Computed values

Calculations on bismuth replacing tellurium in B1 BaTe (1 in every 16 substituted) with r²SCAN yield a cell length a of 7.073 Å, an average of the 6 shortest interatomic distances from the doping site of 3.574 Å and a change in average atomic volume of 0.364 %.
With GGA-PBEsol, we obtain for Sr2GaTaO6 in I4/m a cell length a of 5.549 Å and a lattice parameter c of 7.935 Å. As measured, it has a = 5.575, c = 7.895 Å (298 K, diffraction).
With GGA-PBEsol, we obtain for KFe2S3 in Cmcm (remark: doubtful) a cell length a of 8.521 Å, a lattice constant b of 10.70 Å, a lattice parameter c of 5.086 Å, a D_calc of 3.538 g cm⁻³, an average nearest-neighbour interatomic distance of 2.291 Å and a minimum interatomic distance of 2.097 Å. Experimentally, KFe2S3 (Cmcm) has a = 9.049, b = 11.019, c = 5.431 Å (diffraction, on the paper's own axes) and a density of 3.04 g/cm³ (rasvumite, from X-ray cell).
With GGA-PBEsol, we obtain for Lu2ScAlO6 in R3 a cell length a of 5.363 Å, a lattice parameter c of 14.05 Å, a D_calc of 7.372 g cm⁻³, an average nearest-neighbour interatomic distance of 2.007 Å and a mean nearest-neighbour (NN) distance of lutetium for a coordination number of 6 of 2.218 Å.
With rev-vdW-DF2, we obtain for MoReSe4 in Cm a cell length a of 13.23 Å, a lattice constant b of 3.255 Å, a lattice parameter c of 5.730 Å, a D_calc of 8.143 g cm⁻³, an average nearest-neighbour interatomic distance of 2.523 Å and an angle β between the conventional lattice vectors a and c of 98.69 °.
Calculations on NaHgH3 in Pm-3m with GGA-PBEsol yield a cell length a of 3.935 Å, a D_calc of 6.174 g cm⁻³, an average nearest-neighbour interatomic distance of 2.131 Å and a mean nearest-neighbour (NN) distance of mercury for a coordination number of 6 of 1.968 Å.
With GGA-PBEsol, we obtain for platinum replacing nickel (14-fold site) in Mg3Ni20B6 in Fm-3m (1 in every 20 substituted) a cell length a of 10.52 Å, an average of the 2 shortest interatomic distances from the doping site of 2.160 Å and a change in average atomic volume of 2.032 %.
Calculations on Heusler Ru2TiSn in Fm-3m with r²SCAN yield a cell length a of 6.260 Å, a D_calc of 9.985 g cm⁻³, an average nearest-neighbour interatomic distance of 2.711 Å and a minimum interatomic distance of 2.711 Å.